Computed values

formula & symmetry & case & functional & remark & result & lab value \\
\hline
cubic Sc$_{2}$MnSe$_{4}$ & Fd$\bar{3}$m & - & SevenNet-l3i5 (machine-learned potential) & - & volume 24.8 Å³/atom & - \\
ScCd2 & Fd-3m & on the lattice of ScAl2 & LAK & - & computed band gap 0.00 eV & - \\
trigonal Hf$_{2}$TaNbN$_{4}$ & P3m1 & P3m1 configuration, 10% heteroatomic pairs & r2SCAN & - & density of states within about 0.4 eV of the Fermi level 0.286 states/eV per atom; energy relative to the P3m1 order with 20% unlike pairs 11.02 meV/atom & - \\
Ge2SiN4 & Pm & +3% biaxial strain in the (001) plane & HSE06@PBE & - & computed band gap 3.87 eV & - \\
wurtzite SiGe & P6$_{3}$mc & (10$\bar{1}$0) biaxial strain, ε = +1.6% & PET-OMat-S (machine-learned potential) & without LO-TO splitting & highest zone-center phonon 391 cm-1 & Si0.5Ge0.5 (diamond-type random alloy, Fd-3m): highest zone-centre phonon 490 cm⁻¹ (film, 300 K, Raman scattering) \\
tetragonal Ruddlesden-Popper Sr$_{3}$Hf$_{2}$O$_{7}$ & - & - & SevenNet-l3i5 (machine-learned potential) & - & volume 15.0 Å³/atom & - \\
SnGeBi2Te5 & Cm & - & PBEsol & - & formation energy -0.15 eV/atom & - \\
orthorhombic GeSb$_{2}$Se$_{2}$Te$_{2}$ & Imm2 & at a pressure of 0.5 GPa & PBEsol & - & longest distance from Sb to its first shell of neighbours 3.187 Å; change in volume -1.228 % & - \\